Formula; Space group; Case; Theory; Computed Eg [eV]; experiment
tetragonal KLaSn₂O₆; P4/mmm; biaxially strained by +1.5% in the (110) plane; HSE06@PBE; 3.2; -
tetragonal HfTi₃Nb₂N₆; P4/mmm; -; PBEsol; 0.0; -
monoclinic ordered Ga₀.₅Al₁.₅O₃; Cm; -; GW (G0W0 from PBEsol); 5.6; Ga0.5Al1.5O3 (alloy, R-3c): band gap = 7.88 eV (film, XPS energy-loss onset)
tetragonal Ga₅P₂As₂Sb; I4̄m2; -; HSE06+D3(BJ); 1.4; -
CsKI2; P-3m1; -; HSE06@PBE; 4.7; -
trigonal C₅Si; P3m1; biaxially strained by +0.75% in the (0001) plane; non-SCC DFTB+LJ (tight binding); 4.7; -
rhombohedral ordered Mg₀.₅Zn₀.₅O; R3̄m; uniaxially strained by +2.4% along [0001]; GW (G0W0 from PBE); 4.0; Mg0.5Zn0.5O (alloy): band gap = 4.5 eV (film)
trigonal Ga₅AlAs₆; P3m1; -; HSE06@PBE; 1.0; -
tetragonal SnO₂; P4₂/mnm; lattice fixed to that of TiO₂; HSE06; 4.9; SnO2 (P42/mnm): band gap = 3.6 eV (n-type)
orthorhombic InBAsP; Pmn2₁; biaxially strained by -2.4% in the (001) plane; HSE06@PBE; 0.9; -
monoclinic H₂YGaO₄; Pm; -; HSEsol; 4.7; -
orthorhombic TaSi; Cmmm; -; LDA; 0.0; -
trigonal MgCd₂ZnS₄; P3m1; -; HSE06@PBE; 2.5; -
monoclinic BeHgZnTe₃; Cm; -; PBEsol; 0.9; -
triclinic Y₆NiI₁₀; P1̄; uniaxially strained by +1.5% along [001]; PBE; 0.4; -
Hf2S3Se; P3m1; +3% biaxial strain in the (0001) plane; HSE06; 1.6; -